Computed values

Task: estimate the r2SCAN+rVV10 result for Ba1 Ge1 K1 P2 in Fmmm.
Answer: cell volume per atom 30.0 Å^3/atom

Q: What does r2SCAN+rVV10 give for Lu1 Rh1 Sn1 in P-62m?
A: The heat of formation is -0.95 eV/atom.

Task: estimate the LDA result for LaNiSb in P63/mmc (compare: mixture).
Answer: DFT-LDA bandgap E_g 0.00 eV

Task: estimate the GGA-PBEsol result for Au1 Cs1 Hg3 Sr1 in P3m1.
Answer: 300 K nanowire resistivity for a square cross section 8 nm on a side 57.5 μΩ·cm

Task: estimate the an independent-particle absorption spectrum (r2SCAN+rVV10, shifted to HSE06's gap) result for Na1 O1 Rb1 in P4/nmm.
Answer: birefringence at a wavelength of 589 nm 0.025, index of refraction at 589 nm 1.78 and calculated optical absorption edge minus bandgap 0.14 eV

Task: estimate the r2SCAN+rVV10, for the best-conducting or the mean polarisation result for Rb5Sb4 in C2/m.
Answer: photon energy at which the interband ε_2 reaches 1 for the best-conducting or the mean polarization 0.44 eV and E_pl of the lowest plasmon mode (best-conducting or average polarization) 0.89 eV

Q: What does LDA give for C14 Laves phase MgZn2?
A: The heat of formation is -0.16 eV/atom.
When it is measured, the formation enthalpy is -32.7 kJ/mol, or -0.113 eV/atom (MgZn2 type (C14), 298 K).

Task: estimate the r²SCAN result for ordered Mg0.8Hg0.2O in R-3m (temperature: 300).
Answer: maximum directional lattice thermal conductivity at room temperature from the Boltzmann transport equation with r2SCAN 20.75 W m⁻¹ K⁻¹, direction-averaged phonon thermal conductivity of the isotopically pure crystal at room temperature from the Boltzmann transport equation with r2SCAN 16.97 W m⁻¹ K⁻¹, four-phonon scattering rate of heat-carrying phonons normalized to their total rate at room temperature (Boltzmann equation, r2SCAN functional) 9 % and phonon mean-free-path at a normalised accumulated thermal conductivity of 0.5 at room temperature (Peierls–Boltzmann equation, r²SCAN) 22.3 nm

Task: estimate the r2SCAN, of the electrons alone result for GeC4 in I41/a.
Answer: real part of the refractive index 2.697 and refractive index anisotropy (Δn) 0.014

Q: What does harmonic phonons (r2SCAN+U, with PBEsol+U's Born charges) give for perovskite FeTiO3 in Pnma?
A: The lowest ω_opt(Γ) (r2SCAN+U, < 0 if imaginary) is -129 1/cm, the highest Γ-point phonon frequency without LO-TO splitting (r2SCAN+U) is 760 1/cm, the lowest phonon frequency at cell-doubling wave vectors (r2SCAN+U, negative if imaginary) is -76 1/cm, the lowest phonon frequency ω_min in r2SCAN+U (negative if imaginary, otherwise set to 0) is -129 1/cm and the highest r2SCAN+U phonon frequency is 760 1/cm.
In the lab, FeTiO3 (ilmenite, R-3) shows a highest zone-centre phonon of 681.7 cm⁻¹ (300 K, Raman spectroscopy).

Q: What does r2SCAN, from the Fermi surface give for Nb1 Si1 Ti2 in I-4?
A: The mean plasma energy ħω_p is 1.21 eV.

Q: What does r2SCAN+rVV10 give for Na1 Rb1 Te2 Zn1 in C2/c?
A: The cell volume per atom is 34.6 Å^3/atom.